Computed values

Within HISS, strontium zincate (SrZnO<sub>2</sub>) (space group P3<sub>1</sub>21, #152) is found to have an elastic-constant Debye temperature T<sub>D</sub> of 362.7 K. Within PET-OMAD-S (machine-learned potential), VMoN (space group P4/nmm, #129) is found to have a ΔH<sub>f</sub> of -0.79 eV per atom. Within HSE06, Ag2Hg2Sc2TeS5 (space group P1) is found to have a theoretical lowest direct band-gap energy E<sub>dir</sub> of 1.601 eV. CsRbNaAlH6 (space group F-43m) (+1% biaxial strain in the (001) plane, other dimensions held) was studied in PBEsol, where its E(ε) − E(0) equals 0.556 meV/atom and its average in-plane stress (σ<sub>xx</sub> + σ<sub>yy</sub>)/2 (tensile > 0) equals 0.598 GPa. Within r2SCAN, BeZnGe<sub>2</sub>As<sub>4</sub> (space group I-4, #82) (-0.5% uniaxial strain along [110]) is found to have a V/N of 21.1 Å^3/atom. NiInSn (space group I4/mmm, #139) (on the lattice of NiAuSn) was studied in MACE-MPA-0 (machine-learned potential), where its lowest zone-centre optic mode frequency (negative when imaginary) equals 73.88 cm-1. Mg<sub>4</sub>Sc<sub>4</sub>CoNi (space group Cmmm, #65) was studied in PBEsol, where its bulk elastic modulus equals 59 GPa. Ag3Ga (space group P-6m2) was studied in PBEsol, where its elastic-constant Debye temperature T<sub>D</sub> equals 242.4 K. ordered Mg<sub>0.5</sub>Cd<sub>0.5</sub>Se (space group P-4m2, #115) (-3.6% biaxial strain in the (001) plane, other dimensions held) was studied in PBEsol, where its E(ε) − E(0) equals 25.75 meV/atom and its average in-plane stress (σ<sub>xx</sub> + σ<sub>yy</sub>)/2 (tensile > 0) equals -4.479 GPa. ordered InP<sub>0.75</sub>As<sub>0.25</sub> (space group Pmm2, #25) was studied in PET-OMat-S (machine-learned potential), where its lowest zone-centre optic mode frequency (negative when imaginary) equals 53.71 cm-1, its Tr(κ<sub>L</sub>)/3 at 300 K equals 34.41 W/(m K) and its average κ<sub>L</sub> at 300 K (isotopically pure) equals 34.52 W/(m K). Within PBEsol, AcInTe<sub>2</sub> (space group P2<sub>1</sub>/m, #11) is found to have a ΔH<sub>f</sub> of -1.10 eV per atom. Cs<sub>2</sub>SeF<sub>2</sub>Cl<sub>4</sub> (space group I4/mmm, #139) (+2.25% uniaxial strain along [110]) was studied in HSE06, where its theoretical bandgap energy equals 3.59 eV. Within GLLB-SC, cubic potassium metatantalate (+5.4% shear strain between [001] and [110]) is found to have a theoretical lowest direct band-gap energy E<sub>dir</sub> of 4.745 eV. In the lab, unstrained KTaO3 (Pm-3m) shows a smallest direct gap of 4.35 eV (single crystal, spectroscopic ellipsometry). NaAlSe<sub>2</sub> (space group C2, #5) was studied in r2SCAN (remark: without LO-TO splitting), where its highest Γ-point phonon frequency equals 443 cm-1. Rb<sub>3</sub>AuSeS (space group R3c, #161) was studied in r2SCAN, where its V/N equals 37.5 Å^3/atom. Within PBEsol, BaBi<sub>2</sub>ZrO<sub>6</sub> (space group R-3, #148) (at 1.5 GPa) (remark: without LO-TO splitting) is found to have a highest Γ-point phonon frequency of 637 cm-1.